HSE06@PBE gives the (110) surface plane of rock-salt BaO in Fm-3m, No. 225 (5.9 Å film) a theoretical band gap of 2.30 eV. In the lab, bulk BaO (rocksalt, Fm-3m) shows a band gap of 4.0 eV.
DFT (PBE) predicts that Sr$_{2}$Si in Pnma, No. 62 has a theoretical band gap of 0.30 eV.
DFT (PBEsol) predicts that the (110) surface of Na2BrCl in P4/mmm (8.7 Å film) has a theoretical band gap of 4.62 eV.
HSE06@PBE predicts that MgCdZnTe$_{3}$ in P3m1, No. 156 has a theoretical band gap of 1.61 eV.
DFT (PBE) predicts that M'-YTaO4 in P2/c has a theoretical band gap of 4.13 eV. In the lab, YTaO4 (P2/c) shows an optical gap of 5.1 eV (at an unstated temperature, from absorption and luminescence, on a powder).
vdW-DF-cx gives the (11-20) surface plane of MgCdZn$_{2}$S$_{4}$ in R3m, No. 160 (9.8 Å film) a theoretical band gap of 2.53 eV.
GW (G0W0@PBE) predicts that B$_{3}$P$_{2}$Sb in I-4m2, No. 119 has a theoretical band gap of 1.04 eV.
hybrid DFT (HSE06) predicts that a nanosheet of BiSbSTe$_{2}$ in R3m, No. 160 (1 layer) has a theoretical band gap of 1.71 eV.